| crystal | symmetry | case | method | result | experimental value |
|---|---|---|---|---|---|
| monoclinic Cd3PbSe2Te2 | Cm | - | PBEsol | hole effective mass (harmonic mean over directions) 0.513 m₀ | - |
| orthorhombic Al4WTi | Amm2 | - | EAM (force field) | volume 17.0 Å3/atom | - |
| K2S3 | Cmc21 | -1.5% biaxial strain in the (001) plane | PBEsol | lattice parameter along the a axis 7.056 Å; cell parameter along the b axis 9.852 Å; c 7.381 Å; density 2.257 g/cm^3; average nearest-neighbor distance 2.501 Å; shortest bond length from K to its first coordination sphere 3.044 Å | K2S3 (Cmc21): a = 7.309, b = 9.914, c = 7.473 Å (diffraction, on the paper's own axes); unstrained K2S3 (Cmc21): density = 2.12 g/cm³ (directly measured, not X-ray density) |
| hexagonal Pd6Ge2Si | P-62m | P-62m order with 42% unlike pairs | PBEsol | density of states N(E) averaged over approximately E_F ± 0.4 eV 0.232 states/eV per atom | - |